MnPS3 (C2/m) was studied in r²SCAN+rVV10, where its elastic constant C11 equals 109 GPa, its elastic constant C12 equals 32.8 GPa, its elastic constant C13 equals 6.5 GPa, its elastic constant C22 equals 110 GPa, its elastic constant C23 equals 7.1 GPa and its elastic constant C33 equals 34.9 GPa.

Within r2SCAN, C8H14CdCl2N6O2 (P-1) is found to have a non-SOC r2SCAN band gap of 4.36 eV.

CaGe₂Rh₂ (#139) was studied in r2SCAN, where its imaginary dielectric function ε_2 (interband only) at 0.5 eV equals 24, its imaginary dielectric function ε_2 (interband only) at 0.75 eV equals 29, its imaginary dielectric function ε_2 (interband only) at 1 eV equals 20, its imaginary dielectric function ε_2 (interband only) at 1.25 eV equals 18, its imaginary dielectric function ε_2 (interband only) at 1.5 eV equals 18 and its imaginary dielectric function ε_2 (interband only) at 2 eV equals 17.

Cr₂Cs₂Se₆U (#12) was studied in r²SCAN+rVV10, where its occupied U 5f band centre relative to the VBM equals -0.63 eV, its 4p orbital population per Se atom (occupied states) equals 4.7 and its occupied Se 4p band centre relative to the VBM equals -2.71 eV.

Within r²SCAN+U, Br₆CdCeK (#163) is found to have an electron DOS effective mass of 28 m0, a N_c at 300 K of 3.8e+21 cm⁻³, a separation between the lowest conduction band and the next one of the same spin of 0.00 eV, a spin splitting between the conduction band edges of 0.57 eV, a hole DOS mass m_dh of 23 m0 and a N_v at 300 K of 2.9e+21 cm⁻³.

L10 silver antimony ditelluride was studied in r²SCAN+rVV10, where its bulk modulus K equals 60 GPa. Experimentally, AgSbTe2 (rocksalt (B1), disordered Ag/Sb, Fm-3m) has a bulk modulus of 45 GPa (powder, 300 K, high-pressure X-ray diffraction).

CoPd12Au3 (P4/mmm) was studied in r2SCAN, where its abs(m_spin) on Co (SOC) equals 2.33 μB and its net spin magnetic moment including spin–orbit interaction equals 4.50 μB per formula unit.

LiN₂Ta (#15) was studied in HSE06, where its theoretical E_g^dir equals 1.72 eV, its bandgap calculated with spin–orbit coupling (SOC) equals 1.67 eV and its theoretical direct gap E_g,dir with spin-orbit coupling included equals 1.67 eV.

Bi₄Pd₃RhSr₂ (#115) was studied in r²SCAN+rVV10, where its DOS at the Fermi level (SOC included) equals 0.54 per eV per atom.

Within r2SCAN, CrFe2Ir3 (Cmmm) is found to have an atomic volume of 13 Å3/atom.

Ca2Cu4AuAs3 (P-4m2) was studied in r2SCAN, where its bare conduction-electron plasma energy E_p equals 3.76 eV, its minimum unscreened ħω_p over polarizations equals 2.35 eV, its lowest-energy plasmon equals 14.21 eV, its LSPR quality factor −ε′/ε″ (λ = 633 nm) equals 0.11, its fraction of incident sunlight absorbed by an opaque specimen equals 49 % and its daylight transmission at 10 nm thickness equals 37 %.

Within r2SCAN, Ni₂Sc₆Si (#71) is found to have a 3d orbital population per Sc atom (occupied states) of 1.9, a scandium 3d band centre (filled states only, Fermi level at zero) of -1.60 eV, a 3d orbital population per Ni atom (occupied states) of 8.8, a nickel 3d band centre (filled states only, Fermi level at zero) of -2.44 eV, a 3p orbital population per Si atom (occupied states) of 3.4 and a silicon 3p band centre (filled states only, Fermi level at zero) of -2.77 eV.